compound, symmetry, case, theory, remark, calculated energy band gap [eV], experimental value
B3 aluminum phosphide, -, "-4.5% [110] uniaxial strain, lateral dimensions fixed", HSEsol, -, 1.8, "unstrained AlP (F-43m): band gap = 2.45 eV (300 K, indirect absorption edge)"
RbYCdN2, P222, -, PBE0@PBE, -, 1.8, -
CoZn, P-6m2, (0001) plane strained biaxially by +0.75%, DFT-r2SCAN, -, 0.0, -
silica (SiO2), I41/amd, at a pressure of 1.5 GPa, HSE06@PBE, -, 7.9, "SiO2 (amorphous, fused silica) at ambient pressure: band gap = 9.0 eV (298 K)"
Bi4Te2Se, R-3m, +1.6% [1-100] uniaxial strain, r²SCAN+D3(BJ)-ATM, doubtful: the gap is so narrow that the bands may be crossed or inverted, 0.1, -
HfZr2NbO8, P-4m2, (001) plane strained biaxially by +1.5%, DFT-r2SCAN, -, 0.0, -
TaTi2C2Si, P-6m2, +0.8% [11-20] uniaxial strain, LAK, -, 0.0, -
lithium tetrachlorogallate (LiGaCl4), -, two-dimensional (2D) nanosheet, PBE+D3(BJ), -, 3.3, -
CdTi2SnO6, R3, +3.6% [0001]/[11-20] shear strain, DFT-PBEsol, -, 1.4, -
cubic strontium titanate, -, (110) plane strained biaxially by +1%, GLLB-SC, -, 3.8, unstrained SrTiO3 (Pm-3m): band gap = 3.2 eV (bulk)
ZrPCl, P3m1, (0001) plane strained biaxially by -2.4%, DFT-HSE06, -, 2.3, -
ordered Sn0.5Ge0.5, P63/mmc, -, AM05, doubtful: it relaxed to a cell whose proportions differ from the given one's by over 8%, 0.0, -